First-principles data

Formula & Space group & Method & Remark & Highest phonon wavenumber at q = 0 (without LO–TO splitting) [cm⁻¹] & measured \\
\hline
Lu₂Cs₃Cl₉ & R3̄c & r2SCAN+rVV10 & without LO-TO splitting & 297 & - \\
MnCrTiO6 & P42nm & r2SCAN+U & has imaginary modes; without LO-TO splitting & 798 & - \\
TiCsI₃ & C2/c & r2SCAN+U+rVV10 & without LO-TO splitting & 206 & - \\
ordered Rb₀.₅Na₀.₅PbAs & P3m1 & r2SCAN+rVV10 & without LO-TO splitting & 191 & - \\
SrCaS2 & P4/nmm & r2SCAN+rVV10 & without LO-TO splitting & 291 & - \\
magnesium orthostannate & Pbam & r²SCAN & without LO-TO splitting & 704 & - \\
Ti₄CaO₈ & P1̄ & r2SCAN+U & without LO-TO splitting & 676 & - \\
strontium dioxide & Immm & r²SCAN & has imaginary modes; without LO-TO splitting & 881 & SrO2 (I4/mmm): highest zone-centre phonon 865 cm⁻¹ (powder, Raman) \\
Cr₂O₅P & C2/c & r2SCAN+U & without LO-TO splitting & 1104 & - \\
NbNdNaKO₅ & P4/nmm & r²SCAN & without LO-TO splitting & 809 & - \\
BiZnCa₂N & P4/mmm & r²SCAN & without LO-TO splitting & 459 & - \\
Tb2OS2 & P21/c & r²SCAN & without LO-TO splitting & 523 & - \\